| Crystal | Symmetry | System | experiment | Functional | Result |
|---|---|---|---|---|---|
| wurtzite ZnO | P63mc | - | density 5.68 g/cm³ (zincite, specific gravity), cohesive energy 3.78 eV per atom (printed per chemical bond, four bonds per atom pair) | r2SCAN+rVV10 | calculated density 5.77 g/cm3; decomposition energy (negative if stable) -954 meV per atom; energy of cohesion 3.93 eV atom⁻¹ |
| NdGa3(BO3)4 | R3 | - | - | r2SCAN+rVV10 | calculated density 5.03 g/cm3 |
| L12 TiZn3 | Pm-3m | - | - | DFT (r2SCAN) | ΔE_f -0.2 eV atom⁻¹ |
| AlKO3Rb2(101) slab | Cmme | - | - | DFT (r2SCAN) | surface energy 0.5 J/m² |
| TiRe3 | Immm | - | - | DFT (r2SCAN) | cell volume per atom 15 Å³/atom |
| F5IrLi | C2/c | - | - | hybrid DFT (HSE06) | computed band gap E_g 2.3 eV |
| Na2H2P2O7·6H2O | C2/c | - | - | HSE06+D3 | computed band gap E_g 7.3 eV |
| CoV8(310) slab | I4/mmm | - | - | DFT (r2SCAN) | workfunction 3.7 eV |
| Ca4Cl2Se3 | C2/m | - | - | r2SCAN+rVV10 | ΔE_f -2.4 eV atom⁻¹ |
| Zn2SnSiAs4 | I-4 | - | - | DFT (r2SCAN) | magnetic moment 0.0 μB per atom |
| GeTi2 | I4/mcm | - | - | DFT (r2SCAN) | magnetic moment 0.0 μB per atom |
| SSb4Te2 | R-3m | - | - | hybrid DFT (HSE06) | ΔE_f -0.1 eV atom⁻¹ |
| CsTlSe2 | I4/mcm | - | - | DFT (r2SCAN) | calculated density 5.90 g/cm3; energy of cohesion 2.78 eV atom⁻¹ |
| Co5Ga4Mn | R-3m | - | - | DFT (r2SCAN) | incompressibility 181 GPa |
| Cr3GaS6 | P3m1 | - | - | DFT (r2SCAN) | ΔE_f -1.0 eV atom⁻¹ |
| N3Sc2Zr | P-3m1 | - | - | DFT (r2SCAN) | ΔE_f -2.1 eV atom⁻¹ |
| Ag2Au3 | P4/m | (001) surface | - | DFT-PBEsol | surface energy 1.2 J/m² |
| BaBr6Sn2 | P-31m | - | - | DFT (r2SCAN) | magnetic moment 0.0 μB per atom |
| TiNbB2 | Amm2 | - | - | DFT (r2SCAN) | magnetic moment 0.0 μB per atom |
| CuFeO3 | R-3 | - | - | HSEsol | computed band gap E_g 1.8 eV |
| O4PtV | Cmmm | - | - | r2SCAN+U+rVV10 | ΔE_f -1.6 eV atom⁻¹ |
| O6SrV2 | Pbcn | - | O6SrV2 (Pnma): volume 12.49 Å³/atom (diffraction) | hybrid DFT (HSE06) | cell volume per atom 12 Å³/atom |
| Ge2LaPdRh | P4/nmm | - | - | r2SCAN, harmonic | r2SCAN wavenumber of the lowest Γ-point optical phonon (negative when imaginary) 66 cm⁻¹; highest zone-centre mode frequency from r²SCAN, neglecting LO–TO splitting 234 cm⁻¹; r2SCAN minimum phonon frequency ω_min over cell-doubling modes (< 0 if imaginary) 41 cm⁻¹; softest unstable phonon frequency calculated with the r2SCAN functional (negative, or 0 if there is none) 0 cm⁻¹; r²SCAN maximum phonon frequency ω_max 236 cm⁻¹; r²SCAN mean phonon frequency 143 cm⁻¹ |
| In2BiAs | I-42d | - | - | DFT (r2SCAN) | modulus of rigidity (G) 22 GPa; E-modulus 57 GPa |